At the DFT (LDA) level, monoclinic Cs₂TiBrI₄Cl in #8 shows an electron effective mass of 1.10 m_e.

According to DFT-r2SCAN, the (112̄0) surface plane of trigonal BaSi₂ (12.2 Å slab) has a density of states within about 0.2 eV of the Fermi level of 0.257 states/eV per atom.

At the DFT-r2SCAN level, TiO2-II in Pbcn shows a volume of 10 Å³/atom. Measurements on TiO2 (P42/mnm) find a volume of 10.41 Å³/atom (diffraction).

At the MEAM (force field) level, the (112̄0) surface plane of rhombohedral NiPt in #166 (9.3 Å slab) shows a surface energy of 2.1 J/m2.

According to PBE+D4, the (100) surface plane of orthorhombic ordered InAs₀.₅Sb₀.₅ in #31 (6.8 Å slab) has an electron affinity of 4.2 eV.

According to PET-OMat-S+D3(BJ) (machine-learned potential), a freestanding sheet of monoclinic ordered In₀.₇₅Ga₀.₂₅Te₀.₅Se₀.₅ in #8 (2-layer) has a cleavage energy of 0.3 J/m2.

According to DFT-r2SCAN, AgSe3 in Im-3m has a formation energy of 0.1 eV/atom.

At the DFT-HSE06 level, the point defect V_Mg⁰ in cubic ordered Mg₀.₇₅Zn₀.₂₅O in #221 (32 atoms/cell) (remark: doubtful: the moment doesn't fit the electron count, so bands are partly filled on this k-mesh) shows a computed widest gap near the Fermi level of 3.783 eV, a computed gap between filled and empty levels of 0.000 eV, a net spin moment of the cell of 0.750 μB and a largest spin moment on one atom of 0.105 μB.

According to PBE+rVV10L, the (0001) surface of corundum-type In2O3 in R-3c (9.8 Å film) has a computed band gap of 1.3 eV. As measured, bulk In2O3 (corundum type, R-3c) has a band gap of 3.0 eV (approximate).

At the rVV10 level, Se substituting for Cl in alpha-BeCl2 in Ibam (1 in 20) shows a substitution energy of 3.0 eV.

According to PET-OMAD-S (machine-learned potential), a neutral Si vacancy (site 3 of 5) in PbSi5C6 in Pm (24-atom cell, from the pure elements) (remark: doubtful: the cell, or its vacuum, may be too small for this result) has a formation energy of 6.0 eV.

At the DFT-r2SCAN level, the point defect V_Si⁰ (site 2 of 3) in triclinic ordered ZnSi₀.₇₅Ge₀.₂₅N₂ in #1 (32-site supercell, all Δμ = 0 relative to the elemental phases) shows a formation energy of 10.9 eV.

At the DFT-PBE level, the point defect P_O (site 1 of 2) in tetragonal ordered Hf₀.₅Zr₀.₅SiO₄ in #82 (1/16 substitution) shows a net spin moment of the cell of 1 μB and a largest spin moment on one atom of 0.268 μB.

According to DFT-PBE, a freestanding sheet of monoclinic ordered MoS₀.₅SeTe₀.₅ in #11 (2-layer) has a hole mass (harmonic mean over directions) of 1.677 m_e.

According to SevenNet-l3i5+D3(BJ) (machine-learned potential), monoclinic In₅GaSbAs₅ in #8 has a longitudinal speed of sound in a polycrystal of 3.767 km/s, a transverse speed of sound in a polycrystal of 1.895 km/s and an elastic Debye temperature of 207.0 K.

According to DFT-PBEsol, a (100) film of Pt3Au2Cu (about 9 Å thick (on the ordered crystal's own axes)) has a computed band gap of 0.0 eV.